Compound, Symmetry, Case, Method, Result, lab value
lanthanum bismuth nickel oxide (LaBiNi2O6), Pc, -, r²SCAN+U, E_form -1.82 eV per atom, -
rubidium thallium bromide (RbTl2Br3), P-3m1, -, r²SCAN+rVV10, D_calc 6.41 g/cm3; decomposition energy (negative if stable) 1 meV per atom; cohesive energy of the solid 2.96 eV per atom, -
gold iodide (AuI), P4_2/ncm, -, r²SCAN+rVV10, volume 31.9 A^3/atom, volume 32.48 Å³/atom (diffraction)
gadolinium yttrium aluminum oxide (GdYAl2O6), P2_1/m, -, r2SCAN, shear modulus μ 124 GPa; Young's modulus E 309 GPa, -
intermetallic YMgPd, P-62m, spin polarisation off, r2SCAN, D_calc 5.62 g/cm3; cohesive energy of the solid 4.00 eV per atom; density of states at the Fermi level 0.787 per eV per atom, -
silver mercury oxide (Ag2HgO2), P4_32_12, -, r2SCAN, D_calc 9.19 g/cm3; decomposition energy (negative if stable) -19 meV per atom; cohesive energy of the solid 2.65 eV per atom, -
LiMnTe2, I-42d, -, HSE06, electronic band gap at the HSE06 level 0.00 eV, -
thorium technetium oxide (ThTc2O6), P-31m, -, r2SCAN, maximum atomic magnetic moment μ_max 1.67 μB; μ_0M_s 0.00 T; energy of the lowest non-ferromagnetic order relative to the ferromagnetic state -71.3 meV per magnetic atom, -
tetragonal LiYO2, -, -, r²SCAN+U, total magnetic moment per atom 0.00 μB per atom, -
KNi2F7, Imma, -, r²SCAN+U, volume 13.4 A^3/atom, -
C3 Mn1 N3 Na1, R-3, -, r2SCAN, volume 14.5 A^3/atom, "volume 15.21 Å³/atom (300 K, diffraction)"
Al1 Mg1 N3 Si1, Cc, -, PBE, shear modulus μ 110 GPa; Young's modulus E 274 GPa, -
NiIrZnAl, R-3m, -, r2SCAN, volume 12.7 A^3/atom, -
lithium mercury arsenide (Li4HgAs2), P6_3/mmc, -, r2SCAN, D_calc 4.30 g/cm3; decomposition energy (negative if stable) 3 meV per atom; cohesive energy of the solid 2.42 eV per atom, -
Ba2 Cs2 O11 Sr2 W2, P1, -, PBEsol, total magnetic moment per atom 0.00 μB per atom, -
thallium silver oxide (TlAg3O3), Pbcm, -, r2SCAN, E_form -0.36 eV per atom, -